{"compound": "Ta2Au3Cu3Te8", "space_group": "R3m, No. 160", "system": "temperature: 300", "method": "Boltzmann equation in PET-MAD, on a structure that the potential relaxed and DFT didn't", "mean lattice thermal conductivity at 300 K by the Boltzmann equation in a learned potential [W/(m K)]": 1.88, "mean lattice thermal conductivity with one isotope of each element at 300 K by the Boltzmann equation in a learned potential [W/(m K)]": 1.88, "mean width of the phonons, as a share of their frequency, at 300 K by the Boltzmann equation in a learned potential [%]": 2.68, "share of the lattice thermal conductivity that is tunnelling between modes at 300 K by the Boltzmann equation in a learned potential [%]": 3.41, "share of the heat-carrying phonons' scattering that is by four-phonon collisions at 300 K by the Boltzmann equation in a learned potential [%]": 19.1, "free path beyond which half of the heat is carried at 300 K by the Boltzmann equation in a learned potential [nm]": 141.7}
{"compound": "AlHgCsTe3", "space_group": "C2/c, No. 15", "system": "temperature: 300", "method": "Boltzmann equation in PET-MAD, on a structure that the potential relaxed and DFT didn't", "mean lattice thermal conductivity at 300 K by the Boltzmann equation in a learned potential [W/(m K)]": 0.30, "lattice thermal conductivity in its best direction at 300 K by the Boltzmann equation in a learned potential [W/(m K)]": 0.43, "lattice thermal conductivity in its worst direction at 300 K by the Boltzmann equation in a learned potential [W/(m K)]": 0.23, "ratio of the best direction's lattice thermal conductivity to the worst's at 300 K by the Boltzmann equation in a learned potential": 1.90, "mean lattice thermal conductivity with one isotope of each element at 300 K by the Boltzmann equation in a learned potential [W/(m K)]": 0.30, "mean width of the phonons, as a share of their frequency, at 300 K by the Boltzmann equation in a learned potential [%]": 3.90}
{"compound": "V3In2Ag3O12", "space_group": "Ia-3d, No. 230", "system": "temperature: 300", "method": "Boltzmann equation in PET-MAD, on a structure that the potential relaxed and DFT didn't", "mean lattice thermal conductivity at 300 K by the Boltzmann equation in a learned potential [W/(m K)]": 1.24, "lattice thermal conductivity in its best direction at 300 K by the Boltzmann equation in a learned potential [W/(m K)]": 1.24, "lattice thermal conductivity in its worst direction at 300 K by the Boltzmann equation in a learned potential [W/(m K)]": 1.24, "ratio of the best direction's lattice thermal conductivity to the worst's at 300 K by the Boltzmann equation in a learned potential": 1.00, "mean lattice thermal conductivity with one isotope of each element at 300 K by the Boltzmann equation in a learned potential [W/(m K)]": 1.25, "mean width of the phonons, as a share of their frequency, at 300 K by the Boltzmann equation in a learned potential [%]": 5.23}
{"compound": "BeHg2Te3", "space_group": "Cc, No. 9", "system": "temperature: 300", "method": "Boltzmann equation in PET-MAD, on a structure that the potential relaxed and DFT didn't", "mean lattice thermal conductivity at 300 K by the Boltzmann equation in a learned potential [W/(m K)]": 0.94, "mean lattice thermal conductivity with one isotope of each element at 300 K by the Boltzmann equation in a learned potential [W/(m K)]": 0.94, "mean width of the phonons, as a share of their frequency, at 300 K by the Boltzmann equation in a learned potential [%]": 3.79, "share of the lattice thermal conductivity that is tunnelling between modes at 300 K by the Boltzmann equation in a learned potential [%]": 9.90, "share of the heat-carrying phonons' scattering that is by four-phonon collisions at 300 K by the Boltzmann equation in a learned potential [%]": 20.9, "free path beyond which half of the heat is carried at 300 K by the Boltzmann equation in a learned potential [nm]": 70.9}
{"compound": "AlGaCs4Sb4", "space_group": "Pnma, No. 62", "system": "temperature: 300", "method": "Boltzmann equation in PET-MAD, on a structure that the potential relaxed and DFT didn't", "mean lattice thermal conductivity at 300 K by the Boltzmann equation in a learned potential [W/(m K)]": 0.27, "lattice thermal conductivity in its best direction at 300 K by the Boltzmann equation in a learned potential [W/(m K)]": 0.31, "lattice thermal conductivity in its worst direction at 300 K by the Boltzmann equation in a learned potential [W/(m K)]": 0.23, "ratio of the best direction's lattice thermal conductivity to the worst's at 300 K by the Boltzmann equation in a learned potential": 1.33, "mean lattice thermal conductivity with one isotope of each element at 300 K by the Boltzmann equation in a learned potential [W/(m K)]": 0.27, "mean width of the phonons, as a share of their frequency, at 300 K by the Boltzmann equation in a learned potential [%]": 4.36}
{"compound": "VTaCu6Te4Se4", "space_group": "F-43m, No. 216", "system": "temperature: 300", "method": "Boltzmann equation in PET-MAD, on a structure that the potential relaxed and DFT didn't", "mean lattice thermal conductivity at 300 K by the Boltzmann equation in a learned potential [W/(m K)]": 5.22, "lattice thermal conductivity in its best direction at 300 K by the Boltzmann equation in a learned potential [W/(m K)]": 5.22, "lattice thermal conductivity in its worst direction at 300 K by the Boltzmann equation in a learned potential [W/(m K)]": 5.22, "ratio of the best direction's lattice thermal conductivity to the worst's at 300 K by the Boltzmann equation in a learned potential": 1.00, "mean lattice thermal conductivity with one isotope of each element at 300 K by the Boltzmann equation in a learned potential [W/(m K)]": 5.29, "mean width of the phonons, as a share of their frequency, at 300 K by the Boltzmann equation in a learned potential [%]": 1.80}
{"compound": "SnCs4Te4", "space_group": "P-43n, No. 218", "system": "temperature: 300", "method": "Boltzmann equation in PET-MAD, on a structure that the potential relaxed and DFT didn't", "mean lattice thermal conductivity at 300 K by the Boltzmann equation in a learned potential [W/(m K)]": 0.34, "lattice thermal conductivity in its best direction at 300 K by the Boltzmann equation in a learned potential [W/(m K)]": 0.34, "lattice thermal conductivity in its worst direction at 300 K by the Boltzmann equation in a learned potential [W/(m K)]": 0.34, "ratio of the best direction's lattice thermal conductivity to the worst's at 300 K by the Boltzmann equation in a learned potential": 1.00, "mean lattice thermal conductivity with one isotope of each element at 300 K by the Boltzmann equation in a learned potential [W/(m K)]": 0.35, "mean width of the phonons, as a share of their frequency, at 300 K by the Boltzmann equation in a learned potential [%]": 4.00}
{"compound": "lithium borocarbide", "space_group": "P-6m2, No. 187", "system": "temperature: 300", "method": "Boltzmann equation in PET-MAD, on a structure that the potential relaxed and DFT didn't", "mean lattice thermal conductivity at 300 K by the Boltzmann equation in a learned potential [W/(m K)]": 77.86, "lattice thermal conductivity in its best direction at 300 K by the Boltzmann equation in a learned potential [W/(m K)]": 105.64, "lattice thermal conductivity in its worst direction at 300 K by the Boltzmann equation in a learned potential [W/(m K)]": 22.30, "ratio of the best direction's lattice thermal conductivity to the worst's at 300 K by the Boltzmann equation in a learned potential": 4.74, "mean lattice thermal conductivity with one isotope of each element at 300 K by the Boltzmann equation in a learned potential [W/(m K)]": 85.72, "mean width of the phonons, as a share of their frequency, at 300 K by the Boltzmann equation in a learned potential [%]": 0.99}
{"compound": "CdPtO3", "space_group": "Cmcm", "system": "temperature: 300", "method": "Boltzmann equation in PET-MAD, on a structure that the potential relaxed and DFT didn't", "mean lattice thermal conductivity at 300 K by the Boltzmann equation in a learned potential [W/(m K)]": 14.58, "lattice thermal conductivity in its best direction at 300 K by the Boltzmann equation in a learned potential [W/(m K)]": 25.70, "lattice thermal conductivity in its worst direction at 300 K by the Boltzmann equation in a learned potential [W/(m K)]": 4.90, "ratio of the best direction's lattice thermal conductivity to the worst's at 300 K by the Boltzmann equation in a learned potential": 5.25, "mean lattice thermal conductivity with one isotope of each element at 300 K by the Boltzmann equation in a learned potential [W/(m K)]": 14.88, "mean width of the phonons, as a share of their frequency, at 300 K by the Boltzmann equation in a learned potential [%]": 0.99}
{"compound": "ZnMgSe2", "space_group": "P-4m2, No. 115", "system": "temperature: 300", "method": "Boltzmann equation in PET-MAD, on a structure that the potential relaxed and DFT didn't", "mean lattice thermal conductivity at 300 K by the Boltzmann equation in a learned potential [W/(m K)]": 17.28, "lattice thermal conductivity in its best direction at 300 K by the Boltzmann equation in a learned potential [W/(m K)]": 17.99, "lattice thermal conductivity in its worst direction at 300 K by the Boltzmann equation in a learned potential [W/(m K)]": 15.87, "ratio of the best direction's lattice thermal conductivity to the worst's at 300 K by the Boltzmann equation in a learned potential": 1.13, "mean lattice thermal conductivity with one isotope of each element at 300 K by the Boltzmann equation in a learned potential [W/(m K)]": 18.58, "mean width of the phonons, as a share of their frequency, at 300 K by the Boltzmann equation in a learned potential [%]": 0.67}
{"compound": "B2AsP", "space_group": "P-4m2, No. 115", "system": "temperature: 300", "method": "Boltzmann equation in PET-MAD, on a structure that the potential relaxed and DFT didn't", "mean lattice thermal conductivity at 300 K by the Boltzmann equation in a learned potential [W/(m K)]": 363.79, "lattice thermal conductivity in its best direction at 300 K by the Boltzmann equation in a learned potential [W/(m K)]": 393.80, "lattice thermal conductivity in its worst direction at 300 K by the Boltzmann equation in a learned potential [W/(m K)]": 303.75, "ratio of the best direction's lattice thermal conductivity to the worst's at 300 K by the Boltzmann equation in a learned potential": 1.30, "mean lattice thermal conductivity with one isotope of each element at 300 K by the Boltzmann equation in a learned potential [W/(m K)]": 383.34, "mean width of the phonons, as a share of their frequency, at 300 K by the Boltzmann equation in a learned potential [%]": 0.12}
{"compound": "Al4Ga3Ag2TlS12", "space_group": "P21, No. 4", "system": "temperature: 300", "method": "Boltzmann equation in PET-MAD, on a structure that the potential relaxed and DFT didn't", "mean lattice thermal conductivity at 300 K by the Boltzmann equation in a learned potential [W/(m K)]": 0.45, "lattice thermal conductivity in its best direction at 300 K by the Boltzmann equation in a learned potential [W/(m K)]": 0.53, "lattice thermal conductivity in its worst direction at 300 K by the Boltzmann equation in a learned potential [W/(m K)]": 0.36, "ratio of the best direction's lattice thermal conductivity to the worst's at 300 K by the Boltzmann equation in a learned potential": 1.49, "mean lattice thermal conductivity with one isotope of each element at 300 K by the Boltzmann equation in a learned potential [W/(m K)]": 0.45, "mean width of the phonons, as a share of their frequency, at 300 K by the Boltzmann equation in a learned potential [%]": 3.20}
{"compound": "chalcopyrite SnBeP2", "system": "temperature: 300", "method": "Boltzmann equation in PET-MAD, on a structure that the potential relaxed and DFT didn't", "mean lattice thermal conductivity at 300 K by the Boltzmann equation in a learned potential [W/(m K)]": 32.82, "lattice thermal conductivity in its best direction at 300 K by the Boltzmann equation in a learned potential [W/(m K)]": 33.88, "lattice thermal conductivity in its worst direction at 300 K by the Boltzmann equation in a learned potential [W/(m K)]": 30.70, "ratio of the best direction's lattice thermal conductivity to the worst's at 300 K by the Boltzmann equation in a learned potential": 1.10, "mean lattice thermal conductivity with one isotope of each element at 300 K by the Boltzmann equation in a learned potential [W/(m K)]": 38.12, "mean width of the phonons, as a share of their frequency, at 300 K by the Boltzmann equation in a learned potential [%]": 0.31}
{"compound": "BeZn2S3", "space_group": "Imm2, No. 44", "system": "temperature: 300", "method": "Boltzmann equation in PET-MAD, on a structure that the potential relaxed and DFT didn't", "mean lattice thermal conductivity at 300 K by the Boltzmann equation in a learned potential [W/(m K)]": 20.33, "lattice thermal conductivity in its best direction at 300 K by the Boltzmann equation in a learned potential [W/(m K)]": 24.68, "lattice thermal conductivity in its worst direction at 300 K by the Boltzmann equation in a learned potential [W/(m K)]": 17.28, "ratio of the best direction's lattice thermal conductivity to the worst's at 300 K by the Boltzmann equation in a learned potential": 1.43, "mean lattice thermal conductivity with one isotope of each element at 300 K by the Boltzmann equation in a learned potential [W/(m K)]": 21.80, "mean width of the phonons, as a share of their frequency, at 300 K by the Boltzmann equation in a learned potential [%]": 0.71}
{"compound": "CuBO2", "space_group": "I-42d", "system": "temperature: 300, grain: 20", "method": "Boltzmann equation in PET-MAD, on a structure that the potential relaxed and DFT didn't", "mean lattice thermal conductivity at 300 K by the Boltzmann equation in a learned potential [W/(m K)]": 9.19, "lattice thermal conductivity in its best direction at 300 K by the Boltzmann equation in a learned potential [W/(m K)]": 9.90, "lattice thermal conductivity in its worst direction at 300 K by the Boltzmann equation in a learned potential [W/(m K)]": 8.83, "ratio of the best direction's lattice thermal conductivity to the worst's at 300 K by the Boltzmann equation in a learned potential": 1.12, "mean lattice thermal conductivity with one isotope of each element at 300 K by the Boltzmann equation in a learned potential [W/(m K)]": 9.28, "mean width of the phonons, as a share of their frequency, at 300 K by the Boltzmann equation in a learned potential [%]": 2.96}
{"compound": "Ir2PtCaO6", "space_group": "C2/m, No. 12", "system": "temperature: 300", "method": "Boltzmann equation in PET-MAD, on a structure that the potential relaxed and DFT didn't", "mean lattice thermal conductivity at 300 K by the Boltzmann equation in a learned potential [W/(m K)]": 19.73, "lattice thermal conductivity in its best direction at 300 K by the Boltzmann equation in a learned potential [W/(m K)]": 29.92, "lattice thermal conductivity in its worst direction at 300 K by the Boltzmann equation in a learned potential [W/(m K)]": 3.84, "ratio of the best direction's lattice thermal conductivity to the worst's at 300 K by the Boltzmann equation in a learned potential": 7.79, "mean lattice thermal conductivity with one isotope of each element at 300 K by the Boltzmann equation in a learned potential [W/(m K)]": 19.98, "mean width of the phonons, as a share of their frequency, at 300 K by the Boltzmann equation in a learned potential [%]": 0.70}
{"compound": "Bi2Ag4O5", "space_group": "Pnna, No. 52", "system": "temperature: 300", "method": "Boltzmann equation in PET-MAD, on a structure that the potential relaxed and DFT didn't", "mean lattice thermal conductivity at 300 K by the Boltzmann equation in a learned potential [W/(m K)]": 0.84, "lattice thermal conductivity in its best direction at 300 K by the Boltzmann equation in a learned potential [W/(m K)]": 1.13, "lattice thermal conductivity in its worst direction at 300 K by the Boltzmann equation in a learned potential [W/(m K)]": 0.67, "ratio of the best direction's lattice thermal conductivity to the worst's at 300 K by the Boltzmann equation in a learned potential": 1.68, "mean lattice thermal conductivity with one isotope of each element at 300 K by the Boltzmann equation in a learned potential [W/(m K)]": 0.84, "mean width of the phonons, as a share of their frequency, at 300 K by the Boltzmann equation in a learned potential [%]": 4.99}
{"compound": "NiZn2SeO6", "space_group": "R3, No. 146", "system": "temperature: 300", "method": "Boltzmann equation in PET-OMat, on a structure that the potential relaxed and DFT didn't", "mean lattice thermal conductivity at 300 K by the Boltzmann equation in a learned potential [W/(m K)]": 3.51, "lattice thermal conductivity in its best direction at 300 K by the Boltzmann equation in a learned potential [W/(m K)]": 3.93, "lattice thermal conductivity in its worst direction at 300 K by the Boltzmann equation in a learned potential [W/(m K)]": 2.66, "ratio of the best direction's lattice thermal conductivity to the worst's at 300 K by the Boltzmann equation in a learned potential": 1.48, "mean lattice thermal conductivity with one isotope of each element at 300 K by the Boltzmann equation in a learned potential [W/(m K)]": 3.55, "mean width of the phonons, as a share of their frequency, at 300 K by the Boltzmann equation in a learned potential [%]": 3.27}
{"compound": "Ga3InAs4", "space_group": "I-42m, No. 121", "system": "temperature: 300", "method": "Boltzmann equation in PET-MAD, on a structure that the potential relaxed and DFT didn't", "mean lattice thermal conductivity at 300 K by the Boltzmann equation in a learned potential [W/(m K)]": 19.15, "lattice thermal conductivity in its best direction at 300 K by the Boltzmann equation in a learned potential [W/(m K)]": 19.77, "lattice thermal conductivity in its worst direction at 300 K by the Boltzmann equation in a learned potential [W/(m K)]": 17.91, "ratio of the best direction's lattice thermal conductivity to the worst's at 300 K by the Boltzmann equation in a learned potential": 1.10, "mean lattice thermal conductivity with one isotope of each element at 300 K by the Boltzmann equation in a learned potential [W/(m K)]": 19.32, "mean width of the phonons, as a share of their frequency, at 300 K by the Boltzmann equation in a learned potential [%]": 0.65}
{"compound": "AlGePN4", "space_group": "I212121, No. 24", "system": "temperature: 300", "method": "Boltzmann equation in PET-MAD, on a structure that the potential relaxed and DFT didn't", "mean lattice thermal conductivity at 300 K by the Boltzmann equation in a learned potential [W/(m K)]": 64.29, "lattice thermal conductivity in its best direction at 300 K by the Boltzmann equation in a learned potential [W/(m K)]": 67.33, "lattice thermal conductivity in its worst direction at 300 K by the Boltzmann equation in a learned potential [W/(m K)]": 60.75, "ratio of the best direction's lattice thermal conductivity to the worst's at 300 K by the Boltzmann equation in a learned potential": 1.11, "mean lattice thermal conductivity with one isotope of each element at 300 K by the Boltzmann equation in a learned potential [W/(m K)]": 69.74, "mean width of the phonons, as a share of their frequency, at 300 K by the Boltzmann equation in a learned potential [%]": 0.32}
{"compound": "zinc tin diphosphide", "space_group": "P-4m2, No. 115", "system": "temperature: 300, grain: 20", "method": "Boltzmann equation in PET-MAD, on a structure that the potential relaxed and DFT didn't", "mean lattice thermal conductivity at 300 K by the Boltzmann equation in a learned potential [W/(m K)]": 43.86, "lattice thermal conductivity in its best direction at 300 K by the Boltzmann equation in a learned potential [W/(m K)]": 45.16, "lattice thermal conductivity in its worst direction at 300 K by the Boltzmann equation in a learned potential [W/(m K)]": 41.24, "ratio of the best direction's lattice thermal conductivity to the worst's at 300 K by the Boltzmann equation in a learned potential": 1.10, "mean lattice thermal conductivity with one isotope of each element at 300 K by the Boltzmann equation in a learned potential [W/(m K)]": 51.79, "mean width of the phonons, as a share of their frequency, at 300 K by the Boltzmann equation in a learned potential [%]": 0.44, "measured": "ZnSnP2 (I-42d): thermal conductivity 4.2 W/(m K) (polycrystal, 300 K, flash thermal diffusivity)"}
{"compound": "TiSr2GeO6", "space_group": "Fm-3m, No. 225", "system": "temperature: 300, grain: 20", "method": "Boltzmann equation in PET-MAD, on a structure that the potential relaxed and DFT didn't", "mean lattice thermal conductivity at 300 K by the Boltzmann equation in a learned potential [W/(m K)]": 10.18, "lattice thermal conductivity in its best direction at 300 K by the Boltzmann equation in a learned potential [W/(m K)]": 10.18, "lattice thermal conductivity in its worst direction at 300 K by the Boltzmann equation in a learned potential [W/(m K)]": 10.18, "ratio of the best direction's lattice thermal conductivity to the worst's at 300 K by the Boltzmann equation in a learned potential": 1.00, "mean lattice thermal conductivity with one isotope of each element at 300 K by the Boltzmann equation in a learned potential [W/(m K)]": 10.26, "mean width of the phonons, as a share of their frequency, at 300 K by the Boltzmann equation in a learned potential [%]": 2.25}
{"compound": "GeOsS", "space_group": "P21/c, No. 14", "system": "temperature: 300, grain: 20", "method": "Boltzmann equation in PET-MAD, on a structure that the potential relaxed and DFT didn't", "mean lattice thermal conductivity at 300 K by the Boltzmann equation in a learned potential [W/(m K)]": 18.21, "lattice thermal conductivity in its best direction at 300 K by the Boltzmann equation in a learned potential [W/(m K)]": 23.98, "lattice thermal conductivity in its worst direction at 300 K by the Boltzmann equation in a learned potential [W/(m K)]": 10.59, "ratio of the best direction's lattice thermal conductivity to the worst's at 300 K by the Boltzmann equation in a learned potential": 2.26, "mean lattice thermal conductivity with one isotope of each element at 300 K by the Boltzmann equation in a learned potential [W/(m K)]": 18.80, "mean width of the phonons, as a share of their frequency, at 300 K by the Boltzmann equation in a learned potential [%]": 0.54}
{"compound": "Be5HgI12", "space_group": "C2, No. 5", "system": "temperature: 300", "method": "Boltzmann equation in PET-MAD, on a structure that the potential relaxed and DFT didn't", "mean lattice thermal conductivity at 300 K by the Boltzmann equation in a learned potential [W/(m K)]": 0.26, "lattice thermal conductivity in its best direction at 300 K by the Boltzmann equation in a learned potential [W/(m K)]": 0.40, "lattice thermal conductivity in its worst direction at 300 K by the Boltzmann equation in a learned potential [W/(m K)]": 0.17, "ratio of the best direction's lattice thermal conductivity to the worst's at 300 K by the Boltzmann equation in a learned potential": 2.30, "mean lattice thermal conductivity with one isotope of each element at 300 K by the Boltzmann equation in a learned potential [W/(m K)]": 0.26, "mean width of the phonons, as a share of their frequency, at 300 K by the Boltzmann equation in a learned potential [%]": 5.00}
{"compound": "Pt3Ca2O8", "space_group": "R-3m, No. 166", "system": "temperature: 300", "method": "Boltzmann equation in PET-MAD, on a structure that the potential relaxed and DFT didn't", "mean lattice thermal conductivity at 300 K by the Boltzmann equation in a learned potential [W/(m K)]": 22.00, "lattice thermal conductivity in its best direction at 300 K by the Boltzmann equation in a learned potential [W/(m K)]": 26.53, "lattice thermal conductivity in its worst direction at 300 K by the Boltzmann equation in a learned potential [W/(m K)]": 12.95, "ratio of the best direction's lattice thermal conductivity to the worst's at 300 K by the Boltzmann equation in a learned potential": 2.05, "mean lattice thermal conductivity with one isotope of each element at 300 K by the Boltzmann equation in a learned potential [W/(m K)]": 22.22, "mean width of the phonons, as a share of their frequency, at 300 K by the Boltzmann equation in a learned potential [%]": 0.78}
{"compound": "NaGeN", "space_group": "P63mc, No. 186", "system": "temperature: 300", "method": "Boltzmann equation in PET-MAD, on a structure that the potential relaxed and DFT didn't", "mean lattice thermal conductivity at 300 K by the Boltzmann equation in a learned potential [W/(m K)]": 20.05, "lattice thermal conductivity in its best direction at 300 K by the Boltzmann equation in a learned potential [W/(m K)]": 27.85, "lattice thermal conductivity in its worst direction at 300 K by the Boltzmann equation in a learned potential [W/(m K)]": 4.45, "ratio of the best direction's lattice thermal conductivity to the worst's at 300 K by the Boltzmann equation in a learned potential": 6.26, "mean lattice thermal conductivity with one isotope of each element at 300 K by the Boltzmann equation in a learned potential [W/(m K)]": 22.42, "mean width of the phonons, as a share of their frequency, at 300 K by the Boltzmann equation in a learned potential [%]": 1.08}
{"compound": "Th2P2Te", "space_group": "P-3m1, No. 164", "system": "temperature: 300, grain: 50", "method": "Boltzmann equation in PET-MAD, on a structure that the potential relaxed and DFT didn't", "mean lattice thermal conductivity at 300 K by the Boltzmann equation in a learned potential [W/(m K)]": 4.86, "lattice thermal conductivity in its best direction at 300 K by the Boltzmann equation in a learned potential [W/(m K)]": 5.22, "lattice thermal conductivity in its worst direction at 300 K by the Boltzmann equation in a learned potential [W/(m K)]": 4.16, "ratio of the best direction's lattice thermal conductivity to the worst's at 300 K by the Boltzmann equation in a learned potential": 1.26, "mean lattice thermal conductivity with one isotope of each element at 300 K by the Boltzmann equation in a learned potential [W/(m K)]": 4.92, "mean width of the phonons, as a share of their frequency, at 300 K by the Boltzmann equation in a learned potential [%]": 0.68}
{"compound": "ZnS", "space_group": "F-43m", "system": "temperature: 300", "method": "Boltzmann equation in PET-MAD, on a structure that the potential relaxed and DFT didn't", "mean lattice thermal conductivity at 300 K by the Boltzmann equation in a learned potential [W/(m K)]": 44.97, "lattice thermal conductivity in its best direction at 300 K by the Boltzmann equation in a learned potential [W/(m K)]": 44.97, "lattice thermal conductivity in its worst direction at 300 K by the Boltzmann equation in a learned potential [W/(m K)]": 44.97, "ratio of the best direction's lattice thermal conductivity to the worst's at 300 K by the Boltzmann equation in a learned potential": 1.00, "mean lattice thermal conductivity with one isotope of each element at 300 K by the Boltzmann equation in a learned potential [W/(m K)]": 51.68, "mean width of the phonons, as a share of their frequency, at 300 K by the Boltzmann equation in a learned potential [%]": 1.83, "measured": "thermal conductivity 27 W/(m K) (m-ZnS grade)"}
{"compound": "AlAsO4", "space_group": "I41md", "system": "temperature: 300", "method": "Boltzmann equation in PET-MAD, on a structure that the potential relaxed and DFT didn't", "mean lattice thermal conductivity at 300 K by the Boltzmann equation in a learned potential [W/(m K)]": 26.77, "lattice thermal conductivity in its best direction at 300 K by the Boltzmann equation in a learned potential [W/(m K)]": 31.33, "lattice thermal conductivity in its worst direction at 300 K by the Boltzmann equation in a learned potential [W/(m K)]": 24.49, "ratio of the best direction's lattice thermal conductivity to the worst's at 300 K by the Boltzmann equation in a learned potential": 1.28, "mean lattice thermal conductivity with one isotope of each element at 300 K by the Boltzmann equation in a learned potential [W/(m K)]": 26.80, "mean width of the phonons, as a share of their frequency, at 300 K by the Boltzmann equation in a learned potential [%]": 0.86}
{"compound": "Al4ZnON4", "space_group": "R3m, No. 160", "system": "temperature: 300, grain: 20", "method": "Boltzmann equation in PET-MAD, on a structure that the potential relaxed and DFT didn't", "mean lattice thermal conductivity at 300 K by the Boltzmann equation in a learned potential [W/(m K)]": 65.16, "mean lattice thermal conductivity with one isotope of each element at 300 K by the Boltzmann equation in a learned potential [W/(m K)]": 66.89, "mean width of the phonons, as a share of their frequency, at 300 K by the Boltzmann equation in a learned potential [%]": 0.40, "share of the lattice thermal conductivity that is tunnelling between modes at 300 K by the Boltzmann equation in a learned potential [%]": 2.00, "share of the heat-carrying phonons' scattering that is by four-phonon collisions at 300 K by the Boltzmann equation in a learned potential [%]": 4.0, "free path beyond which half of the heat is carried at 300 K by the Boltzmann equation in a learned potential [nm]": 73.5}
{"compound": "SnBeK2Te4", "space_group": "C2/c, No. 15", "system": "temperature: 300", "method": "Boltzmann equation in PET-MAD, on a structure that the potential relaxed and DFT didn't", "mean lattice thermal conductivity at 300 K by the Boltzmann equation in a learned potential [W/(m K)]": 0.27, "lattice thermal conductivity in its best direction at 300 K by the Boltzmann equation in a learned potential [W/(m K)]": 0.31, "lattice thermal conductivity in its worst direction at 300 K by the Boltzmann equation in a learned potential [W/(m K)]": 0.19, "ratio of the best direction's lattice thermal conductivity to the worst's at 300 K by the Boltzmann equation in a learned potential": 1.67, "mean lattice thermal conductivity with one isotope of each element at 300 K by the Boltzmann equation in a learned potential [W/(m K)]": 0.27, "mean width of the phonons, as a share of their frequency, at 300 K by the Boltzmann equation in a learned potential [%]": 7.82}
{"compound": "VMg2LaN4", "space_group": "P3121, No. 152", "system": "temperature: 300", "method": "Boltzmann equation in PET-MAD, on a structure that the potential relaxed and DFT didn't", "mean lattice thermal conductivity at 300 K by the Boltzmann equation in a learned potential [W/(m K)]": 2.33, "lattice thermal conductivity in its best direction at 300 K by the Boltzmann equation in a learned potential [W/(m K)]": 2.47, "lattice thermal conductivity in its worst direction at 300 K by the Boltzmann equation in a learned potential [W/(m K)]": 2.26, "ratio of the best direction's lattice thermal conductivity to the worst's at 300 K by the Boltzmann equation in a learned potential": 1.09, "mean lattice thermal conductivity with one isotope of each element at 300 K by the Boltzmann equation in a learned potential [W/(m K)]": 2.37, "mean width of the phonons, as a share of their frequency, at 300 K by the Boltzmann equation in a learned potential [%]": 2.41}